Calculated properties

Task: estimate the RPBE result for Sn (Pm-3m, No. 221) (at 0.5 GPa).
Answer: incompressibility 47 GPa
When Sn (tetragonal, I41/amd) at ambient pressure is measured, the bulk modulus is 58 GPa (298 K).

Q: What does MACE-MPA-0 (machine-learned potential) give for Hf3TiB4 (Cmmm, No. 65)?
A: The incompressibility is 183 GPa.

Q: What does PET-OMat-S (machine-learned potential) give for ZnReS4 (P2/m, No. 10)?
A: The incompressibility is 97 GPa.

Q: What does GGA-PBEsol give for Mo (Im-3m, No. 229)?
A: The incompressibility is 281 GPa.
In experiments on it, the bulk modulus is 262.6 GPa (298 K, ultrasonic pulse superposition).

Task: estimate the r²SCAN result for cubic SrZrO3 (Pm-3m, No. 221).
Answer: incompressibility 167 GPa
Experiment gives SrZrO3 (Pnma) a bulk modulus of 157 GPa (powder, quoted from McKnight et al. and Knight and Bull).

Task: estimate the LDA result for galena (PbS).
Answer: incompressibility 65 GPa
Experimentally, it has a bulk modulus of 52.9 GPa.

Task: estimate the PET-OMAD-S (machine-learned potential) result for CaZrNP (R3m, No. 160).
Answer: incompressibility 117 GPa

Task: estimate the LDA result for NbTaC2 (P4/mmm).
Answer: incompressibility 351 GPa

Task: estimate the SevenNet-0 (machine-learned potential) result for GaBi (F-43m, No. 216) (using the GaSb cell parameters).
Answer: incompressibility 59 GPa

Q: What does GGA-PBEsol give for LiPtCdGa (F-43m, No. 216)?
A: The incompressibility is 111 GPa.

Task: estimate the MACE-MPA-0 (machine-learned potential) result for HfTaCSi (P4/mmm, No. 123).
Answer: incompressibility 187 GPa

Q: What does Stillinger-Weber (force field) give for Zn2HgSeTe2 (I-4m2, No. 119)?
A: The incompressibility is 56 GPa.